Simulation summary

| compound | space group | method | remark | result | experiment |
|---|---|---|---|---|---|
| Pd$_5$Au$_3$ | C222, No. 21 | r2SCAN meta-GGA | the magnetic order is undecided | largest atomic moment 0.14 μB; magnetisation 0.04 T; size of the spin polarisation at Fermi level 34 %; lead of parallel spins over the best other order 0.0 meV per magnetic atom | - |
| Zr$_5$Al$_3$ | I4/mcm, No. 140 | r2SCAN meta-GGA | the magnetic order is undecided | largest atomic moment 0.37 μB; magnetisation 0.18 T; size of the spin polarisation at Fermi level 32 %; lead of parallel spins over the best other order 0.0 meV per magnetic atom | - |
| Fe$_3$Zn$_{10}$ | Fmm2, No. 42 | r2SCAN meta-GGA | - | largest atomic moment 2.84 μB; magnetisation 0.47 T; size of the spin polarisation at Fermi level 50 %; lead of parallel spins over the best other order 6 meV per magnetic atom | - |
| ordered Zr$_{4.5}$Ti$_{0.5}$In | Pmmm, No. 47 | r2SCAN meta-GGA | - | largest atomic moment 1.43 μB; magnetisation 0.00 T; size of the spin polarisation at Fermi level 0.00 %; lead of parallel spins over the best other order -51 meV per magnetic atom | - |
| GdTa$_3$O$_9$ | P2$_1$/m, No. 11 | r2SCAN meta-GGA | the magnetic order is undecided | largest atomic moment 6.89 μB; magnetisation 0.00 T; lead of parallel spins over the best other order 0.0 meV per magnetic atom | - |
| Cu2MnTe3 | Imm2 | r2SCAN meta-GGA | - | largest atomic moment 4.09 μB; magnetisation 0.25 T; size of the spin polarisation at Fermi level 44 %; lead of parallel spins over the best other order 25 meV per magnetic atom | - |
| Ca2RuIrO6 | P21/c | r2SCAN meta-GGA | the magnetic order is undecided | largest atomic moment 1.32 μB; magnetisation 0.31 T; size of the spin polarisation at Fermi level 96 %; lead of parallel spins over the best other order 8 meV per magnetic atom | - |
| Fe$_3$Co$_4$Ge | P4/mmm, No. 123 | r2SCAN meta-GGA | - | largest atomic moment 3.15 μB; magnetisation 1.99 T; size of the spin polarisation at Fermi level 31 %; lead of parallel spins over the best other order 191 meV per magnetic atom | - |
| Fe$_2$Ni$_3$ | I4/mmm, No. 139 | r2SCAN meta-GGA | - | largest atomic moment 2.96 μB; magnetisation 1.65 T; size of the spin polarisation at Fermi level 55 %; lead of parallel spins over the best other order 31 meV per magnetic atom | Fe0.4Ni0.6 (alloy, Fm-3m): saturation moment per atom = 1.5 μB (magnetisation) |
| Zn3MnS4 | P3m1 | r2SCAN+rVV10 | - | largest atomic moment 4.08 μB; magnetisation 0.00 T; lead of parallel spins over the best other order -145 meV per magnetic atom | - |
| Ti2Pd2Au | Cmcm | r2SCAN meta-GGA | the magnetic order is undecided | largest atomic moment 0.16 μB; magnetisation 0.00 T; size of the spin polarisation at Fermi level 0.00 %; lead of parallel spins over the best other order -4 meV per magnetic atom | - |
| La2Te | Pnma | r2SCAN+rVV10 | - | largest atomic moment 0.22 μB; magnetisation 0.00 T; size of the spin polarisation at Fermi level 0.00 %; lead of parallel spins over the best other order -9 meV per magnetic atom | - |
| iron monoaluminide | P4/mmm, No. 123 | r2SCAN meta-GGA | - | largest atomic moment 2.26 μB; magnetisation 0.00 T; size of the spin polarisation at Fermi level 0.00 %; lead of parallel spins over the best other order -176 meV per magnetic atom | FeAl (Pm-3m): ordered moment = 0 μB (for Fe) |
| VReO4 | C2/m | r2SCAN meta-GGA | - | largest atomic moment 1.17 μB; magnetisation 0.00 T; size of the spin polarisation at Fermi level 0.00 %; lead of parallel spins over the best other order -53 meV per magnetic atom | - |
| CsCeSiSe$_4$ | P2$_1$2$_1$2$_1$, No. 19 | r2SCAN meta-GGA | the magnetic order is undecided | largest atomic moment 1.02 μB; magnetisation 0.05 T | - |
| Ba$_3$Yb$_2$O$_5$Te | P4/mmm, No. 123 | r2SCAN meta-GGA | the magnetic order is undecided | largest atomic moment 0.91 μB; magnetisation 0.00 T; lead of parallel spins over the best other order 0.0 meV per magnetic atom | - |
| Ac$_6$IrO$_{12}$ | R$\bar{3}$, No. 148 | r2SCAN meta-GGA | the magnetic order is undecided | largest atomic moment 1.24 μB; magnetisation 0.10 T | - |
| Ag$_{11}$V$_6$O$_{26}$ | P$\bar{1}$, No. 2 | r2SCAN+U | - | largest atomic moment 0.41 μB; magnetisation 0.00 T | - |
| NbMn2Ni9 | P4/mmm | r2SCAN meta-GGA | the magnetic order is undecided | largest atomic moment 3.56 μB; magnetisation 0.94 T; size of the spin polarisation at Fermi level 38 %; lead of parallel spins over the best other order 3 meV per magnetic atom | - |
| Ti2W | P-3m1 | r2SCAN meta-GGA | - | largest atomic moment 0.44 μB; magnetisation 0.00 T; size of the spin polarisation at Fermi level 0.00 %; lead of parallel spins over the best other order -10 meV per magnetic atom | - |
| InRuO$_4$ | P2$_1$/c, No. 14 | r2SCAN meta-GGA | - | largest atomic moment 1.43 μB; magnetisation 0.00 T; lead of parallel spins over the best other order -129 meV per magnetic atom | - |
| Nd$_2$MnPtO$_6$ | P2$_1$/c, No. 14 | r2SCAN+U | 4f moments left out | largest atomic moment 4.06 μB; magnetisation 0.00 T; lead of parallel spins over the best other order -25 meV per magnetic atom | - |
| Hf3Co2Si3 | Cmcm | r2SCAN meta-GGA | the magnetic order is undecided | largest atomic moment 0.68 μB; magnetisation 0.13 T; size of the spin polarisation at Fermi level 24 %; lead of parallel spins over the best other order 0.0 meV per magnetic atom | - |
| MnTi$_2$S$_6$ | C2/m, No. 12 | r2SCAN+rVV10 | - | largest atomic moment 2.93 μB; magnetisation 0.00 T; lead of parallel spins over the best other order -1 meV per magnetic atom | - |